First-principles data

compound; space group; functional; E_form [eV/atom]; experiment
CuGa2Si2; Cmcm; r²SCAN; 0.0; -
Mn2FeCo; P4mm; r²SCAN; -0.1; -
RbLuSb2O7; Imma; r²SCAN; -2.1; -
rhombohedral BaCeO3; R-3c; r²SCAN; -3.4; BaCeO3 (Pnma): formation enthalpy -1690 kJ/mol (298.15 K, solution calorimetry in HCl + KI)
Mn3Ru; P4/mmm; r²SCAN; -0.2; -
Y3BiO6; Cmc21; r2SCAN+rVV10; -3.2; -
TiO2(CO2); P-1; r2SCAN+rVV10; -2.3; -
K2VO2S; Cmcm; r2SCAN+rVV10; -2.1; -
manganese(III) sulfate; P-1; r2SCAN+U+rVV10; -1.6; Mn2(SO4)3 (phase not stated): formation enthalpy -666.9 kcal/mol (298 K)
Y2ZnGeO6; I41/a; r²SCAN; -2.8; -
Ni2InSb3; P1; r2SCAN+rVV10; -0.2; -
Mn3MoO6; R3; r2SCAN+U; -2.0; -